Computed values

## Cu2ZnSnS4 (Pmn21)
PBE results
enthalpy of formation: -0.45 eV per atom
measured: Cu2ZnSnS4 (I-4): formation enthalpy -468 kJ/mol (at 298 K, by reaction calorimetry from simple sulphides)

## ordered YSc0.5In0.5N2 (R3m)
SevenNet-l3i5 (machine-learned potential) results
remark: without LO-TO splitting
top zone-centre optical mode: 577 cm^-1

## Sc2RuFeO6 (Pmm2)
PBEsol results
enthalpy of formation: -1.90 eV per atom

## HfVTiN3 (P-3m1), ordered, space group P-3m1, 0% unlike pairs
PET-OMat-S (machine-learned potential) results
enthalpy of formation: -1.51 eV per atom

## ordered Cd0.375Hg0.375Zn0.25Se (Cmm2)
PBEsol results
bulk elastic modulus: 55 GPa

## PtLiGe2 (Pnnm)
PBEsol results
ρ_calc: 9.167 g cm⁻³
mean nearest-neighbour distance: 2.495 Å
lattice constant a: 5.039 Å
unit-cell edge length b: 6.005 Å
unit-cell parameter c: 4.158 Å
mean bond length between the Li site and its 8 nearest neighbours: 2.540 Å

## ordered Na0.5Li0.5Ti2O3 (P-3m1)
r²SCAN results
mean density of states in a window of roughly ±0.4 eV centred on E_F: 0.334 states/eV per atom

## BeZn3S4 (P3m1), +2% (11-20) biaxial strain
PBEsol+D3 results
computed lowest direct bandgap: 2.203 eV

## rocksalt BN
PBEsol results
bulk elastic modulus: 401 GPa
measured: BN (F-43m): bulk modulus 377 GPa (synchrotron powder diffraction in a diamond anvil cell to 66 GPa)

## In2Al4PAs5 (P3m1)
PET-OMat-S (machine-learned potential) results
minimum optical phonon frequency ω_min at the Γ point (imaginary modes negative): 25.54 cm^-1

## PrMn3C2 (P6/mmm)
LDA results
magnetization M: 0.00 μ_B/atom

## C (Fd-3m), +3% biaxial (110) strain at constant perpendicular cell length
r²SCAN results
computed lowest direct bandgap: 5.122 eV
measured: unstrained C (diamond, Fd-3m): smallest direct gap 7.4 eV (298 K)

## CaMg2Sb2 (P-3m1), -1.2% biaxial strain in the (10-10) plane
LDA results
V/N: 26.5 Å3/atom
measured: unstrained CaMg2Sb2 (P-3m1): volume 28.51 Å³/atom (diffraction)

## PbGeO3 (R32)
PBE results
enthalpy of formation: -1.15 eV per atom

## ordered W0.5Mo0.5Al5 (P312), under uniaxial strain of -1% in the [11-20] direction
PET-OMAD-S (machine-learned potential) results
energy relative to the unstrained structure: 1.017 meV per atom
applied uniaxial stress (σ > 0 for tension): -2.186 GPa

## ZrTiSiN (R3m)
r²SCAN results
V/N: 14.1 Å3/atom